DFT results

C₅MoSi₂Ti₂ [P3m1] | DFT (r2SCAN) | density of states within about 0.4 eV of the Fermi level: 0.309 states/eV per atom
L11 CuPt [R3̄m] | SG4 | density of states within about 0.4 eV of the Fermi level: 0.563 states/eV per atom
Sr-Ca-Au compound Sr₂CaAu [Pnma], (110)-oriented surface, film thickness 9.4 Å | DFT (r2SCAN) | work function: 2.63 eV
sodium barium arsenide Na₄BaAs₂ [R3̄m], neutral Na vacancy (V_{Na}) (11-fold site), 28-site supercell | r2SCAN+D3(BJ) | calculated widest gap near the Fermi level: 1.188 eV | calculated gap between filled and empty levels: 0.000 eV
LaN₂OTa [P2₁/m] | hybrid DFT (HSE06) | calculated widest gap near the Fermi level: 3.380 eV | calculated gap between filled and empty levels: 3.380 eV [observed: LaN2OTa (perovskite): optical gap 2.0 eV (powder, 298 K, diffuse reflectance onset)]
scandium hafnium phosphide Sc₃Hf₅P₈ [R3̄m] | MN15-L | density of states within about 0.4 eV of the Fermi level: 0.320 states/eV per atom
CuAu-ordered CuAlSe2 [P-4m2] | DD-r2SCANH | calculated widest gap near the Fermi level: 2.587 eV | calculated gap between filled and empty levels: 2.587 eV [observed: CuAlSe2 (I-42d): band gap 2.65 eV]
double perovskite IrLa₂O₆Zn | r2SCAN+D3(BJ) | net magnetic moment: 0.10 μB per atom
In-Sn-Bi compound In₁₂SnBi₃ [P4/mmm], neutral Sn-on-Bi antisite defect (Sn_{Bi}) (site 1 of 2), 32-atom supercell, elemental reference states | DFT (PBEsol) | formation energy: -0.04 eV
Ag2HPS4 [P1], Ge substituting for P, 1 in 4 | DFT (PBEsol) | substitution energy: 0.44 eV
In4PAsSb2 [P-4m2], neutral In-on-Sb antisite, 32-atom cell, from the pure elements | SevenNet-l3i5 (machine-learned potential) | formation energy: 0.98 eV
Li-Sr-Bi compound LiSrBi [P4/nmm], (100)-oriented surface, film thickness 4.8 Å | PBEsol+D3(BJ) | electron affinity: 2.54 eV